DFT results

CsCl-type CsI (space group Pm-3m, cubic) / r²SCAN+D3 / ε_∞ 3.16 [expt.: electronic permittivity = 3 (CsCl type, infrared reflectivity oscillator fit)]
perovskite KCuF3 (space group I4/mcm, tetragonal) / rev-vdW-DF2 / lattice parameter a 5.834 Å / c 7.897 Å [expt.: a = 5.855, c = 7.85 Å (tetragonal distorted perovskite, 298 K, larger tetragonal cell, X-ray powder diffraction)]
stannite-type Cu2ZnGeSe4 / r²SCAN+D4 / formation energy per atom -0.42 eV/atom
cesium mercury iodide Cs2Hg3I8 (space group Cm, monoclinic) / r²SCAN+rVV10 / energy of cohesion 1.99 eV/atom
zirconium tin sulfide ZrSnS3 (space group Pnma, orthorhombic) / r²SCAN+D3 / formation energy per atom -1.30 eV/atom
thallium mercury telluride Tl2Hg3Te4 (space group C2/c, monoclinic), at the r2SCAN+rVV10 geometry / B3LYP (remark: it relaxed far from the starting structure) / calculated bandgap 1.63 eV [expt.: optical gap = 0.9 eV (at an unstated temperature)]
barium indium oxide BaIn2O4 (space group P2_1/c, monoclinic) / r²SCAN0 / lattice parameter a 10.356 Å / b-axis lattice constant 5.803 Å / c 14.383 Å / ∠(a, c) 110.19 degrees
bismuth manganese telluride Bi2MnTe4 (space group R-3m, rhombohedral) / PBE+U / formation energy per atom -0.31 eV/atom
chalcopyrite ZnGeP2 (space group I-42d, tetragonal) / HSEsol / highest Γ-point phonon frequency including LO-TO splitting 419 cm-1
Ba3P3O10Cl (space group Pca2_1, orthorhombic) / RPBE / average volume per atom 18.3 A^3/atom [expt.: volume = 16.64 Å³/atom (293 K, diffraction)]
ytterbium chloride YbCl2 (space group Pbca, orthorhombic) / rev-vdW-DF2 / formation energy per atom -2.44 eV/atom [expt.: formation enthalpy = -191.1 kcal/mol (298 K)]
gamma-CuI, structure relaxed with r2SCAN+D4 / r2SCAN (remark: of the electrons alone, at long wavelengths) / n 2.40 / optical birefringence 0.000 [expt.: refractive index = 2.346 (at 589.3 nm)]
hexagonal YAlO3 (space group P63/mmc) / r²SCAN0 / formation energy per atom -3.59 eV/atom [expt.: YAlO3 (perovskite, Pnma): formation enthalpy = -1813.4 kJ/mol, or -3.7589 eV/atom (298 K)]
Ti2AlC MAX phase (space group P63/mmc) / optB86b-vdW / stiffness matrix element C33 278 GPa / stiffness matrix element C44 113 GPa / stiffness matrix element C66 123 GPa
wurtzite ZnS (space group P6_3mc, hexagonal) / revTPSS / lattice parameter a 3.825 Å / c 6.259 Å [expt.: a = 3.814, c = 6.258 Å (wurtzite, 298 K)]
ThOSe (space group P4/nmm, tetragonal) / optB86b-vdW / formation energy per atom -3.06 eV/atom